{"compound": "AuNaC2", "space_group": "P4/mmm", "system": "(110) surface plane, 10.5 Å thick film", "method": "HSEsol", "calculated VBM–CBM gap [eV]": 2.43}
{"compound": "Ru5Nb", "space_group": "Cmmm", "method": "PET-OMat-S (machine-learned potential)", "bulk modulus B [GPa]": 257}
{"compound": "Al4InAsSb4", "space_group": "R3m", "system": "(11-20) surface plane, 6.5 Å thick film", "method": "r2SCAN", "surface energy σ [J/m^2]": 0.61}
{"compound": "FeBi2MnO6", "space_group": "R-3", "method": "r2SCAN", "net spin moment [μB per atom]": 0.72}
{"compound": "Ge2SeTe", "space_group": "R3m", "system": "(11-20) surface, 6.1 Å film", "method": "PBEsol", "IP [eV]": 4.78}
{"compound": "TlRbC2O6", "space_group": "R-3", "method": "r2SCAN", "unit cell dimension a [Å]": 5.050, "c lattice constant [Å]": 20.14}
{"compound": "In4Cs8SeCl19", "space_group": "I4/mmm", "method": "HSE06", "largest atomic spin magnetic moment [μB]": 0.643}
{"compound": "NiCo2Fe", "space_group": "P4mm", "method": "PBEsol", "bulk modulus B [GPa]": 221}
{"compound": "TaB2", "space_group": "I41/amd", "system": "(100) surface plane, 6.4 Å thick film", "method": "r2SCAN+rVV10", "surface energy σ [J/m^2]": 2.82}
{"compound": "Mg5La6Ag", "space_group": "Cmmm", "method": "PBEsol", "calculated VBM–CBM gap [eV]": 0.00}
{"compound": "CdTlNaTe2", "space_group": "C2/m", "system": "Bi-on-Cd substitution, 1 in every 6 substituted", "method": "vdW-DF", "remark": "doubtful: it includes the strain energy of another functional's geometry", "energy of substitution [eV]": 1.43}
{"compound": "IrLaO4", "space_group": "P21/c", "system": "(001) surface plane, 3.7 Å thick film", "method": "PBEsol", "remark": "doubtful: this method may have relaxed the cell to another structure than the given one", "electron affinity (EA) [eV]": 4.21}
{"compound": "Ru2FeCrTa2", "space_group": "C2/m", "method": "SevenNet-l3i5 (machine-learned potential)", "Hill-averaged shear modulus GH [GPa]": 51.71, "modulus of elasticity (Hill average) [GPa]": 142.9, "ω_max(Γ) of the simulation cell [cm^-1]": 289.1, "VRH Poisson's ratio": 0.382, "longitudinal wave speed cL in a polycrystal [km s⁻¹]": 4.593, "S-wave velocity of the polycrystalline material [km s⁻¹]": 2.006}
{"compound": "SnSr2O4", "space_group": "P42/ncm", "system": "Na-on-Sn substitution, 1 in every 4 substituted", "observed": "undoped SnSr2O4 (Cmce): optical gap 4.6 eV (roughly, at an unstated temperature, by optical absorption)", "method": "TPSSh", "calculated largest gap near EF [eV]": 2.479, "total spin magnetic moment of the cell [μB]": 3, "largest atomic spin magnetic moment [μB]": 0.657}
{"compound": "GaAl4As5", "space_group": "I-4m2", "system": "(100) surface, 8.0 Å film", "method": "vdW-DF3-opt2", "calculated VBM–CBM gap [eV]": 1.13}
{"compound": "GaIn3N2As2", "space_group": "Cm", "system": "(010) surface plane, 7.7 Å thick film", "method": "HSE06", "IP [eV]": 5.49}
{"compound": "IrTa", "space_group": "Pmma", "system": "Co-on-Ir substitution (site 2 of 2), 1 in every 12 substituted", "method": "r2SCAN+rVV10", "energy of substitution [eV]": 1.40}
{"compound": "CdPb5Se3Te3", "space_group": "P3m1", "system": "neutral antisite Se on the Te sublattice (site 1 of 3), 36-atom simulation cell", "method": "r2SCAN+rVV10", "calculated largest gap near EF [eV]": 0.782, "calculated occupied-unoccupied gap [eV]": 0.782}
{"compound": "Fe2Mg", "space_group": "Fd-3m", "system": "Cu-on-Mg substitution, 1 in every 8 substituted", "method": "PBEsol", "average DOS within approximately ±0.4 eV of the Fermi level [states/eV per atom]": 0.972, "spin polarisation in the vicinity of the Fermi level [%]": -18.72, "total spin magnetic moment of the cell [μB]": 26.01, "largest atomic spin magnetic moment [μB]": 1.717}
{"compound": "Cd5ZnS4Se2", "space_group": "Pmm2", "system": "Al substituting for Cd (next to 2 S and 2 Se), 1 in 20", "method": "PBEsol", "energy of substitution [eV]": -0.09}
{"compound": "Al5BN3As3", "space_group": "P3m1", "system": "C-on-N substitution (site 1 of 3), 1 in every 12 substituted", "method": "SevenNet-l3i5 (machine-learned potential)", "remark": "doubtful: it relaxed to a cell whose proportions differ from the given one's by over 8%", "energy of substitution [eV]": 1.68}
{"compound": "GaPt7Ca2P3", "space_group": "F222", "system": "Sb-on-P substitution (4-fold site), 1 in every 12 substituted", "method": "r2SCAN+SOC", "remark": "doubtful: it includes the strain energy of another functional's geometry", "energy of substitution [eV]": 1.73}
{"compound": "AgAu3Pd3", "space_group": "P63/m", "method": "PET-OMat-S (machine-learned potential)", "remark": "without LO-TO splitting", "highest optical phonon frequency at Γ [cm^-1]": 172}
{"compound": "YSc4CuS8", "space_group": "R3m", "method": "PBEsol", "calculated largest gap near EF [eV]": 0.961, "calculated occupied-unoccupied gap [eV]": 0.961}
{"compound": "SnPb4SSe4", "space_group": "I4/m", "method": "LAK", "calculated smallest direct gap [eV]": 0.708}
{"compound": "Cs3H2F", "space_group": "Immm", "method": "HSE06", "Hill-averaged shear modulus GH [GPa]": 8.05, "modulus of elasticity (Hill average) [GPa]": 19.94, "VRH Poisson's ratio": 0.238, "longitudinal wave speed cL in a polycrystal [km s⁻¹]": 2.492, "S-wave velocity of the polycrystalline material [km s⁻¹]": 1.460, "Debye temperature from elastic constants [K]": 153.8}
{"compound": "Ta4ZrC5", "space_group": "I4/mmm", "observed": "Ta4ZrC5 (Fm-3m): shear modulus 178 GPa (298 K, about 91% dense), Young's modulus 406.4 GPa (298 K, about 91% dense)", "method": "PET-OMAD-S (machine-learned potential)", "Hill-averaged shear modulus GH [GPa]": 156.9, "modulus of elasticity (Hill average) [GPa]": 398.1, "second-order elastic constant C11 [GPa]": 486.6, "second-order elastic constant C12 [GPa]": 258.1, "second-order elastic constant C13 [GPa]": 112.5, "second-order elastic constant C33 [GPa]": 643.4}
{"compound": "PbIn2CaCl6", "space_group": "R3", "system": "neutral In interstitial, 30-atom simulation cell, with respect to the elemental phases", "method": "LDA", "remark": "doubtful: it includes the strain energy of another functional's geometry", "energy of formation [eV]": 1.09}
{"compound": "TiZrTe2Se2", "space_group": "P2/m", "method": "rev-vdW-DF2", "heat of formation [eV per atom]": -1.02}
{"compound": "Cd2Mg2S3Se", "space_group": "Cm", "system": "(010) surface plane, 10.3 Å thick film", "method": "r2SCAN+D3(BJ)-ATM", "IP [eV]": 6.30}
{"compound": "ZnCuNiSr", "space_group": "R3m", "system": "Al-on-Zn substitution, 1 in every 8 substituted", "method": "vdW-DF2", "remark": "doubtful: it includes the strain energy of another functional's geometry", "energy of substitution [eV]": -0.63}
{"compound": "ε-FeSi", "space_group": "P213", "observed": "smallest direct gap 0.07 eV (cubic FeSi (B20), single crystal, 7 K, spectroscopic ellipsometry)", "method": "r2SCAN", "calculated smallest direct gap [eV]": 0.333}